Simulation summary

monoclinic Na₂GeIr₂S₆ (C2/m, #12), 193Ir Mössbauer resonance; r²SCAN; isomeric shift of iridium referred to Ir metal: -0.75 mm/s
orthorhombic mercury cadmium telluride HgCd₂Te₃ (Cmc2₁, #36); r2SCAN+rVV10; average partial charge on mercury by Bader partitioning: 0.19 e; average partial charge on cadmium by Bader partitioning: 0.60 e; average partial charge on tellurium by Bader partitioning: -0.47 e
triclinic C₈H₆Cl₂O₂ (P1̄, #2); r2SCAN+rVV10; 2p orbital population per C atom (occupied states): 2.6; centre of gravity of the occupied C 2p states with respect to the top of the valence band: -4.78 eV; 1s orbital population per H atom (occupied states): 0.7; centre of gravity of the occupied H 1s states with respect to the top of the valence band: -5.21 eV; 2p orbital population per O atom (occupied states): 4.3; centre of gravity of the occupied O 2p states with respect to the top of the valence band: -3.52 eV
trigonal rubidium barium plutonium bromide RbBaPuBr₆ (P3̄1c, #163); r2SCAN+U; energy above the ground-state hull: 44 meV/atom; calculated density: 4.01 g/cm^3
tetragonal barium palladium indium silicide BaPd₂InSi (P4/nmm, #129); r²SCAN; shear modulus: 19.3 GPa; modulus of elasticity: 53.6 GPa; Poisson coefficient: 0.39; calculated density: 7.46 g/cm^3; bulk modulus of elasticity: 81.1 GPa; A^U: 1.9
V2Pd9Zn (P4/mmm); r²SCAN; bulk elastic modulus: 179 GPa
monoclinic barium cobalt tungsten oxide BaCoWO₆ (C2, #5); r2SCAN+U; b-axis electron effective mass: 10 m_e; effective electron mass at 3° to the a* axis: 10 m_e
Mg2Ni3Al (P63/mmc); r²SCAN; magnitude of C_Q(Ni): 17.3 MHz; max. NQR freq. (Ni): 9.23 MHz; V_zz at the Al nucleus: -3.23 ×10²¹ V/m²; quadrupole asymmetry parameter for aluminum: 0.00; magnitude of C_Q(Al): 11.4 MHz; max. NQR freq. (Al): 3.43 MHz
xenotime ErPO₄; r²SCAN; n-type DOS effective mass: 2.0 m_e; electron effective density of states (Nc) at room temperature: 7e+19 cm⁻³; energy separation between the two lowest conduction bands: 0.13 eV; hole effective mass m_p*: 3.0 m_e; m_h* (DOS): 4.1 m_e; N_v at room temperature: 2.1e+20 cm⁻³
monoclinic Fr₂OHCl (P2₁/m, #11); r2SCAN+rVV10; energy offset between the first and second valence bands: 0.00 eV
rhombohedral intermetallic Y₃Cu₂Al₇ (R3̄m, #166); r²SCAN; absorptive part of the interband relative permittivity at 3 eV: 17; absorptive part of the interband relative permittivity at 5 eV: 7.3
tetragonal calcium iron iridium silicide Ca₂FeIr₃Si₄ (P4̄m2, #115); r²SCAN; ω_p: 2.99 eV; √⟨v_F²⟩: 3.30 ×10⁵ m/s; electrical resistivity times electron MFP: 19.5 ×10⁻¹⁶ Ω m²; minimum plasma energy ħω_p: 1.52 eV; maximum Drude plasma frequency: 3.50 eV; ρ_0λ along the best axis: 14.5 ×10⁻¹⁶ Ω m²
perovskite GaDyO₃; HSE (remark: 4f levels left out); calculated energy band gap: 5.80 eV
orthorhombic Cu₄O₉As₂; r2SCAN+U; atomic volume: 12.2 Å^3/atom [expt.: volume 12.16 Å³/atom (diffraction)]
Nb2WSeS5 (Cm); r2SCAN+rVV10; distance between the nearest tungsten and sulfur atoms: 2.41 Å; distance between the nearest niobium and sulfur atoms: 2.46 Å; distance between the nearest tungsten and selenium atoms: 2.55 Å
Ba4Si2Te5Se3 (P1); r2SCAN+rVV10; energy above the ground-state hull: 7 meV/atom; energy of cohesion: 4.26 eV/atom; calculated density: 5.13 g/cm^3; spin-orbit-corrected formation energy per atom: -1.455 eV/atom